DFT results

## MnCoSi (Pnma)
GGA-PBEsol results
volume per atom: 11.4 Å3/atom
measured: volume = 12.27 Å³/atom (diffraction)

## ordered Al0.5Ga0.5P (No. 115)
GGA-PBE results
volume per atom: 20.9 Å3/atom